{"compound": "V2SiN2S2", "space_group": "P-6m2, hexagonal", "system": "biaxially strained by -2.4% in the (0001) plane", "method": "GGA-PBEsol", "average volume per atom [Å³ per atom]": 10.9}
{"compound": "ZrVN2", "space_group": "P-3m1, trigonal", "method": "r²SCAN", "density of electronic states g(E) within roughly 0.2 eV on either side of the Fermi level [states/eV per atom]": 0.329, "⟨vF⟩ [10⁵ m/s]": 3.982, "spin polarization near EF [%]": 43.71, "maximum site-projected spin moment [μB]": 1.229}
{"compound": "monoclinic zirconium oxide", "space_group": "P2_1/c, monoclinic", "method": "GGA-PBEsol", "Debye temperature from elastic wave velocities [K]": 577.1}
{"compound": "rutile TiO2", "space_group": "P42/mnm", "system": "+1.5% biaxial strain in the (001) plane", "method": "GGA-PBE", "average volume per atom [Å³ per atom]": 10.9, "observed": "unstrained TiO2 (P42/mnm): volume 10.41 Å³/atom (diffraction)"}
{"compound": "TaWMoP3", "space_group": "Amm2, orthorhombic", "system": "under uniaxial strain of +2.4% in the [100] direction, other dimensions fixed", "method": "GGA-PBEsol", "density of electronic states g(E) within roughly 0.2 eV on either side of the Fermi level [states/eV per atom]": 0.441, "elastic strain energy [meV atom⁻¹]": 12.30, "longitudinal stress in uniaxial tension (+) or compression (−) [GPa]": 10.88}
{"compound": "TiNbRu2", "space_group": "P4/mmm", "method": "GGA-PBEsol", "average volume per atom [Å³ per atom]": 14.7}
{"compound": "MnFePt2Ni4", "space_group": "C2/m, monoclinic", "method": "MACE-MPA-0 (machine-learned potential)", "G_Hill [GPa]": 97.20, "Young's modulus E in the Hill approximation [GPa]": 252.3, "VRH Poisson's ratio": 0.298, "longitudinal wave speed cL in a polycrystal [km s⁻¹]": 5.310, "transverse sound velocity vt of the polycrystalline aggregate [km s⁻¹]": 2.848, "Debye temperature from elastic wave velocities [K]": 405.4}
{"compound": "PbSi5C2Ge4", "space_group": "Cm, monoclinic", "method": "GGA-PBE", "enthalpy of formation [eV atom⁻¹]": 0.32}
{"compound": "chalcopyrite-type ZGP", "system": "biaxially strained by -3% in the (001) plane", "method": "PET-MAD-S 1.6 (machine-learned potential)", "elastic strain energy [meV atom⁻¹]": 14.21, "mean in-plane normal stress in the tension-positive convention [GPa]": -3.956}
{"compound": "NaLaHfSnO6", "space_group": "I-4, tetragonal", "system": "uniaxial strain ε = +0.8% along [110]", "method": "GGA-PBEsol", "theoretical band gap [eV]": 3.97}
{"compound": "Tm2PtCrO6", "space_group": "P2_1/c, monoclinic", "method": "PBE+U", "lattice parameter along the a axis [Å]": 5.303, "cell parameter along the b axis [Å]": 5.900, "c-axis lattice parameter [Å]": 8.968, "β (conventional cell) [°]": 124.1}
{"compound": "rock-salt TiN", "space_group": "Fm-3m", "system": "+1.5% uniaxial strain along [111], other dimensions held", "method": "GFN1-xTB (tight binding)", "remark": "without LO-TO splitting", "top zone-centre optical mode [cm^-1]": 270}
{"compound": "SnSi4", "space_group": "R3m", "system": "+2.4% biaxial strain in the (0001) plane", "method": "GFN1-xTB (tight binding)", "average volume per atom [Å³ per atom]": 24.5}
{"compound": "CsSbP2O8", "space_group": "P-3, trigonal", "system": "uniaxial strain ε = -0.8% along [0001]", "method": "GGA-PBEsol", "static dielectric constant": 7.1}
{"compound": "LiOs2AgO6", "space_group": "R32, rhombohedral", "method": "GGA-PBE", "remark": "doubtful: it includes the strain energy of another functional's geometry", "enthalpy of formation [eV atom⁻¹]": -0.92}
{"compound": "rutile stannic oxide", "space_group": "P4_2/mnm, tetragonal", "system": "+1.5% (110) biaxial strain, out-of-plane dimension fixed", "method": "r²SCAN", "remark": "without LO-TO splitting", "top zone-centre optical mode [cm^-1]": 732, "observed": "unstrained SnO2 (rutile, P42/mnm): highest zone-centre phonon 779.5 cm⁻¹ (powder, 80 K, Raman spectroscopy)"}
{"compound": "ordered NaCl0.8Br0.2", "space_group": "R-3m, rhombohedral", "system": "biaxially strained by -2.25% in the (0001) plane", "method": "PBEsol0", "theoretical band gap [eV]": 6.08}
{"compound": "B2 CoFe", "space_group": "Pm-3m", "system": "at 7.5 GPa", "method": "MEAM (force field)", "average volume per atom [Å³ per atom]": 11.3, "observed": "CoFe (Pm-3m) at ambient pressure: volume 11.66 Å³/atom (diffraction)"}
{"compound": "TaMoS4", "system": "2D slab", "method": "optB86b-vdW", "density of electronic states g(E) within roughly 0.2 eV on either side of the Fermi level [states/eV per atom]": 0.452}
{"compound": "SnGeSiN4", "space_group": "Pm, monoclinic", "method": "PBE+D3(BJ)", "remark": "doubtful: it includes the strain energy of another functional's geometry", "enthalpy of formation [eV atom⁻¹]": -0.30}
{"compound": "Ti3V3C4Si2", "space_group": "P3m1, trigonal", "method": "GGA-PBEsol", "average volume per atom [Å³ per atom]": 11.0}
{"compound": "ordered Mg0.6Zn0.4O", "space_group": "C2/m, monoclinic", "system": "uniaxial strain ε = -3% along [001]", "method": "GGA-PBE", "electron effective mass [m0]": 0.29}
{"compound": "TlAlAs2", "space_group": "P4/mmm, tetragonal", "system": "4.5 GPa", "method": "r²SCAN", "⟨vF⟩ [10⁵ m/s]": 9.360}
{"compound": "BaCrB3O7", "space_group": "Cmme, orthorhombic", "method": "r²SCAN", "total magnetic moment per atom [μB per atom]": 0.25}